Simulation summary

HSE06@PBE predicts that a (100)-oriented HfSnO4 surface (Cmmm) (thickness t = 13.6 Å) has a calculated bandgap energy of 3.16 eV.
HSE06 gives ordered Ge0.0625Si0.9375 (Cm) a calculated maximum bandgap in the neighbourhood of the Fermi energy of 0.849 eV and a calculated ε(lowest unoccupied) − ε(highest occupied) of 0.849 eV.
LDA gives the (11-20) surface of GeSi3 (P3m1) (7.7 Å film, hydrogen-capped) an excess energy per unit surface area vs. the bulk and free H2 molecules of 0.163 J/m2.
PBEsol gives a (100)-oriented hafnium oxide surface (Pca2_1) (thickness t = 7.8 Å) a calculated bandgap energy of 4.06 eV. When HfO2 (phase not stated) is measured, the band gap is 5.6 eV (approximate, gate dielectric).
r2SCAN gives ordered InSe0.25S0.75 (Pm-3m) a mean atomic volume of 23.2 A^3/atom.
HSE06 predicts that the (010) surface of TiRuO4 (Cmmm) (6.6 Å film) has a largest single-site spin moment (m_max) of 0.995 μB.
r2SCAN gives SrPbZrTiO6 (Pm) (remark: doubtful) a conduction-band effective mass of 1.05 m_0.
PBEsol gives the (11-20) surface of GaAl2As3 (P3m1) (8.0 Å film) an IP of 5.27 eV.
r2SCAN predicts that a (110)-oriented niobium surface (thickness t = 4.7 Å) has a density of electronic states g(E) within roughly 0.2 eV on either side of the Fermi level of 1.282 states/eV per atom.
LAK predicts that a (0001)-oriented β-silicon nitride surface (P6_3/m) (thickness t = 4.4 Å) has a calculated Eg (direct) of 1.765 eV. Experimentally, bulk Si3N4 (cubic spinel, Fd-3m) has a band gap of 4.8 eV (powder, soft X-ray absorption and emission spectroscopy).
SevenNet-l3i5 (machine-learned potential) predicts that Mo2WO9 (Cmmm) (remark: doubtful: the cell and its end members may not have kept one structure) has an enthalpy of mixing ΔH_mix from the P6/mmm end members WO3 and MoO3 of 1.677 meV per atom.
PBEsol gives Pd2PtCo3O6 (C2/m) a density of electronic states g(E) within roughly 0.4 eV on either side of the Fermi level of 0.234 states/eV per atom.